Computed values

GW (G0W0 from PBE) run on CsI (space group No. 225) finished: calculated minimum direct energy gap = 6.234 eV; vs expt.: CsI (Pm-3m): band gap = 6.14 eV (9 K, three-photon spectroscopy)
optB88-vdW run on NbPt2 (space group Immm), on the lattice of VPt2 finished: DOS within ~0.2 eV of EF = 0.475 states/eV per atom, mean carrier speed at the Fermi energy = 6.882 10⁵ m/s
PBE+D3(BJ) run on zinc-blende BP (space group F-43m), -3% biaxial strain in the (111) plane finished: hole eff. mass (directional harmonic avg.) = 0.290 mₑ, E_strain = 31.36 meV atom⁻¹, mean in-plane stress σ∥ (positive = tensile) = -15.14 GPa
GGA-PBEsol run on HfNbCN (space group No. 156) finished: formation energy = -1.16 eV per atom